Simulation summary

1. marcasite FeTe2: r²SCAN+rVV10, corrected for spin-orbit coupling energy of formation -0.10 eV/atom; vs lab value: formation enthalpy = -17.2 kcal/mol (298 K)
2. orthorhombic Ca2Ge: HSE06+D3 calculated band gap 0.58 eV
3. α-Bi2Mo3O12, r2SCAN-D4 optimized structure: r2SCAN (remark: of the electrons alone, at long wavelengths) refractive index 2.27, birefringence 0.150
4. Sb5O7I (P21/c), on the r2SCAN+rVV10 structure: mBJ calculated band gap 3.40 eV; vs lab value: optical gap = 3.3 eV (2MC, single crystal, 298 K, optical absorption edge)
5. Heusler Ni2HfAl (Fm-3m): PBE+D3 volume 13.7 Å³/atom
6. pyrite-type NiS2 (Pa-3): vdW-DF3-opt2 energy of formation -0.37 eV/atom; vs lab value: formation enthalpy = -34 kcal/mol (298 K)
7. wolframite-type FeWO4: HSE06+D3 (remark: D3 may have made this false) energy of formation -2.01 eV/atom; vs lab value: formation enthalpy = -1190 kJ/mol, or -2.0556 eV/atom (298 K)
8. chalcopyrite AgGaS2 (I-42d): r²SCAN+D3 (remark: the highest of several in any direction) LO phonon at Γ 397 cm⁻¹
9. cubic RbBH4 (F-43m): PBE+D3 energy of formation -0.42 eV/atom; vs lab value: RbBH4 (Fm-3m): formation enthalpy = -246 kJ/mol, or -0.425 eV/atom (298 K)
10. C15 ZrMo2 (Fd-3m): r2SCAN cohesive energy 5.78 eV per atom
11. Sc3CrO6 (R-3): PBE+U (remark: the highest of several in any direction) LO phonon at Γ 701 cm⁻¹
12. cubic BaZrO3 (Pm-3m), on the r2SCAN structure: G0W0@HSE06 calculated band gap 5.55 eV; vs lab value: band gap = 5.3 eV (cubic perovskite)
13. Hg3AsS4Br (P6_3mc): r2SCAN energy of formation -0.29 eV/atom
14. CoS2 (Pa-3): PBE elastic constant C33 216 GPa, elastic constant C44 73.0 GPa, elastic constant C66 73.0 GPa
15. rock-salt KBr: rVV10 bulk modulus 18 GPa; vs lab value: bulk modulus = 15.2 GPa (295 K, average of room-temperature measurements in Landolt-Börnstein)
16. Zn4Si2O7(OH)2·H2O (Imm2): B3LYP isotropic shear modulus 27.9 GPa, isotropic Young's modulus 75.2 GPa, isotropic Poisson's ratio 0.349, elastic constant C11 114 GPa, elastic constant C12 81.1 GPa, elastic constant C13 51.2 GPa; vs lab value: shear modulus = 27 GPa (hemimorphite, single crystal, 298 K, Voigt-Reuss-Hill average from single-crystal moduli, Brillouin spectroscopy), Poisson's ratio = 0.345 (single crystal, Brillouin scattering)
17. B1 AgF: revPBE (remark: without LO-TO splitting) top optical phonon 133 cm-1; vs lab value: zone-centre TO phonon = 5.1 THz (NaCl structure)
18. almandine garnet Fe3Al2Si3O12: PBE+D3 (remark: D3 may have made this false) energy of formation -2.29 eV/atom; vs lab value: formation enthalpy = -5264.7 kJ/mol (almandine, 298 K)
19. ScNi2 (Fd-3m): r2SCAN volume 13.4 Å³/atom; vs lab value: volume = 13.72 Å³/atom (diffraction)
20. rock-salt NbC (Fm-3m): MACE-MPA-0 (a learned potential that was trained on PBE), at its own relaxed structure and not DFT's volume 11.4 Å³/atom; vs lab value: volume = 11.16 Å³/atom (diffraction)
21. wurtzite CdS (P6_3mc): HSE06 (remark: of the electrons alone, at long wavelengths) refractive index 2.26, birefringence 0.0144; vs lab value: refractive index = 2.5 (visible spectrum), size of the birefringence = 0.017 (single crystal, at 1400 nm)
22. CrCl3 (C2/m): rVV10 (remark: in its own antiferromagnetic order) net moment 0.00 μB/atom; vs lab value: CrCl3 (rhombohedral low-temperature phase, R-3): saturation moment per atom = 0.75 μB (in a saturating field, 2 K, magnetization)
23. gamma-InSe: HSE06+D3 energy of formation -0.60 eV/atom; vs lab value: formation enthalpy = -118 kJ/mol (rhombohedral, 298 K)
24. Cr2GaC (P6_3/mmc): r²SCAN0 energy of formation 0.03 eV/atom